Calculated properties

Compound	Space group	Case	experimental value	Theory	Remark	Result
Na2SbNbO6	R-3	-	-	GGA-PBEsol	-	crystallographic density D_x 5.051 g cm⁻³; mean NN distance 2.053 angstrom; a 5.480 angstrom; lattice parameter c 13.53 angstrom; mean Sb-site bond distance (CN = 6) 1.982 angstrom
chalcopyrite GaCuS2	-	-	band gap = 2.44 eV (chalcopyrite)	PBE+D3(BJ)	-	calculated electronic band gap 0.71 eV
trigonal Se	-	+2% strain applied along the [0001] axis	unstrained Se (metallic, P3121): density = 4.79 g/cm³ (298 K); unstrained Se (trigonal A8, P3121): a = 4.364, c = 4.959 Å (298 K)	PBE+D3(BJ)	-	a 3.996 angstrom; lattice parameter c 5.236 angstrom; crystallographic density D_x 5.433 g cm⁻³; mean NN distance 2.454 angstrom; min. Se–1NN distance 2.454 angstrom; longest center-to-vertex distance in the Se coordination polyhedron 2.454 angstrom
alpha-InCuSe2	-	(110) plane strained biaxially by +0.5%	unstrained InCuSe2 (chalcopyrite, I-42d): density = 5.77 g/cm³; unstrained InCuSe2 (tetragonal, I-42d): a = 5.782, c = 11.62 Å	GGA-PBE	-	a 5.875 angstrom; lattice parameter c 11.88 angstrom; crystallographic density D_x 5.449 g cm⁻³; mean NN distance 2.504 angstrom; min. In–1NN distance 2.660 angstrom; longest center-to-vertex distance in the In coordination polyhedron 2.664 angstrom
hexagonal La2Be3P4	P-6m2	-	-	PET-OMAD-S (machine-learned potential)	-	K_0 59 GPa
tetragonal TiZrBa2O6	P4/mmm	+3% strain applied along the [001] axis	-	r²SCAN+rVV10	-	atomic volume 14.0 Å3/atom
trigonal GaB2N2P	P3m1	-	-	LDA	-	atomic volume 9.4 Å3/atom
CdMnTe2	R3m	-2.25% uniaxial strain along [11-20]	unstrained CdMnTe2 (alloy, F-43m): band gap = 2.1 eV (293 K, optical absorption edge)	GGA-PBE	not the ground state	calculated electronic band gap 0.28 eV
tetragonal CrBr2	P42/mnm	-	-	LDA	-	net spin moment 1.33 μB/atom
tetragonal VLiO2	P4/mmm	-	-	LDA+U	not the ground state	electronic DOS in a window of about ±0.2 eV centered on the Fermi energy 0.261 states/eV per atom; ⟨v_F⟩ 3.762 10⁵ m/s; near-E_F spin polarization 99.93 %; highest spin moment of any atom 1.900 μB
monoclinic Ni3RuGe2Si2	Pm	(001) plane strained biaxially by -2%	-	MACE-MPA-0 (machine-learned potential)	-	atomic volume 13.1 Å3/atom
tetragonal In2AsN	P-4m2	-3% (001) biaxial strain, out-of-plane dimension fixed	-	vdW-DF	-	⟨v_F⟩ 3.001 10⁵ m/s; ΔE vs. the undeformed cell 19.48 meV atom⁻¹; mean in-plane stress σ_∥ (positive = tensile) -4.643 GPa
orthorhombic GaInTe2	I222	(001) plane strained biaxially by -4.5%	-	r²SCAN	-	calculated minimum direct band gap 0.251 eV
orthorhombic AlSc2N3	Immm	-	-	rVV10	doubtful: it includes the strain energy of another functional's geometry	ΔE_f -1.68 eV atom⁻¹
monoclinic Ti3SiO8	C2	-	-	r²SCAN	doubtful	hole effective mass m_h* harmonically averaged over directions 1.550 m_0
tetragonal AlCu	P4/mmm	-	-	SevenNet-0 (machine-learned potential)	doubtful: it relaxed to a cell whose proportions differ from the given one's by over 8%	lowest zone-center optical phonon frequency (negative if imaginary) 211.1 cm^-1